MACE-MPA-0 (machine-learned potential) run on NbO6RuSr2 (P4/mmm, No. 123), +3% biaxial strain in the (001) plane finished: strain energy = 19.35 meV/atom, average in-plane stress (tensile positive) = 7.471 GPa
PBE run on wurtzite zinc(II) sulfide (P6_3mc, No. 186), -1% biaxial strain in the (0001) plane (remark: without LO-TO splitting) finished: ω_max(Γ) = 325 cm⁻¹ [experiment: unstrained ZnS (F-43m): highest zone-centre phonon = 277 cm⁻¹ (Raman scattering at room temperature)]
PBE run on In2N7Sc3Y2 (Imm2, No. 44) finished: hole effective mass (harmonic mean over directions) = 0.462 m_e
PBEsol run on Al2B3GaN6 (Cm, No. 8), -1.5% uniaxial strain along [100] finished: mean atomic volume = 8.1 A^3/atom
SevenNet-0 (machine-learned potential) run on ordered Mg0.25Cd0.5Zn0.25Se (R3m, No. 160) finished: bulk elastic modulus = 47 GPa
PBE run on MoSSe3Te2W2, sheet, +1.5% biaxial strain in its plane (remark: doubtful) finished: ionisation energy = 5.01 eV
PBE run on Li2MgTl (Fm-3m, No. 225) (remark: without LO-TO splitting) finished: ω_max(Γ) = 306 cm⁻¹
SevenNet-l3i5 (machine-learned potential) run on PbS6SnTi2 (P4/mmm, No. 123) (remark: without LO-TO splitting) finished: ω_max(Γ) = 406 cm⁻¹
vdW-DF-C09 run on TiTaAl4 (Amm2) (remark: doubtful: it includes the strain energy of another functional's geometry) finished: ΔE_f = -0.32 eV per atom
PBEsol run on Fe2PdPt (Pmmm, No. 47) finished: mean atomic volume = 13.3 A^3/atom
HSE06@PBE run on CsCl-type caesium bromide (Pm-3m, No. 221), +2.4% biaxial strain in the (110) plane, other dimensions held finished: calculated bandgap = 5.53 eV [experiment: unstrained CsBr (Pm-3m): band gap = 7.18 eV]
PBEsol run on InN4Sc2Y (R-3m, No. 166), -2.4% uniaxial strain along [0001] finished: frequency of the lowest Γ-point optical mode (negative values denote imaginary frequencies) = 102.8 cm⁻¹, mean electronic dielectric constant ε_∞ = 10.12, n_avg (long-wavelength limit, mean over directions) = 3.182